PbBeSiO4 (P63) | DFT (PBE) | ΔH_f -2.3 eV atom⁻¹
tetragonal GeO4Si (I-4, tetragonal) | DFT (PBE) | ΔH_f -2.2 eV atom⁻¹
Mn2(SO4)3 (P-1) | DFT (r2SCAN) | ΔH_f -1.6 eV atom⁻¹ [lab value: Mn2(SO4)3 (phase not stated): formation enthalpy -635 kcal/mol (298 K)]
monoclinic BiF6KNa2 (Pc, monoclinic) | r2SCAN+rVV10 | ΔH_f -2.9 eV atom⁻¹
tetragonal Mn4P2Zr (P4/nmm, tetragonal) | DFT (r2SCAN) | ΔH_f -0.6 eV atom⁻¹
K3YF6 (P21/c) | r2SCAN+rVV10 | ΔH_f -3.6 eV atom⁻¹
tetragonal CrCu2Se4 (I-42m, tetragonal) | DFT (PBE) | ΔH_f -0.3 eV atom⁻¹
CoF2 (P-3m1) | r2SCAN+rVV10 | ΔH_f -2.2 eV atom⁻¹ [lab value: CoF2 (TiO2 type): formation enthalpy -692 kJ/mol]
orthorhombic CsFeO2 (P2_12_12_1, orthorhombic) | r2SCAN+rVV10 | ΔH_f -1.8 eV atom⁻¹
hexagonal MoN2Sr (P6_3/mmc, hexagonal) | DFT (r2SCAN) | ΔH_f -0.8 eV atom⁻¹
Y3URu4 (I-43m) | DFT (PBE) | ΔH_f -0.3 eV atom⁻¹
orthorhombic RbOH·H2O (Cmc2_1, orthorhombic) | DFT (PBE) | ΔH_f -1.2 eV atom⁻¹ [lab value: RbOH(H2O) (phase not stated): formation enthalpy -177.8 kcal/mol (298 K)]
tetragonal Al4LiSb5Zn (I-4, tetragonal) | DFT (r2SCAN) | ΔH_f -0.3 eV atom⁻¹
Cs2PtI4Cl2 (I4/mmm) | r2SCAN+rVV10 | ΔH_f -1.2 eV atom⁻¹
Ca2Fe3O3S2 (P4/mmm) | DFT (r2SCAN) | ΔH_f -1.7 eV atom⁻¹
K2Ni(OH)6 (R-3) | DFT (PBE) | ΔH_f -1.1 eV atom⁻¹
defect chalcopyrite CdGa2Te4 | HSEsol | ΔH_f -0.5 eV atom⁻¹
tetragonal O4SrW (I4_1/amd, tetragonal) | DFT (PBE) | ΔH_f -2.7 eV atom⁻¹ [lab value: O4SrW (I41/a): formation enthalpy -1639 kJ/mol (298 K, Barin's thermochemical tables)]
tetragonal Cr2Si2Y (I4/mmm, tetragonal) | r2SCAN+rVV10 | ΔH_f -0.6 eV atom⁻¹
orthorhombic Al5MnO24P6 (F222, orthorhombic) | DFT (r2SCAN) | ΔH_f -2.7 eV atom⁻¹
monoclinic CuK2Se3Y (P2_1/m, monoclinic) | hybrid DFT (HSE06) | ΔH_f -1.4 eV atom⁻¹
tetragonal Bi2Rh3Tl4 (I4/mcm, tetragonal) | DFT (r2SCAN) | ΔH_f 0.0 eV atom⁻¹
HgIn6Bi2 (R-3m) | DFT (PBE) | ΔH_f 0.0 eV atom⁻¹
Ti4VSi3 (I4/mcm) | DFT (r2SCAN) | ΔH_f -0.8 eV atom⁻¹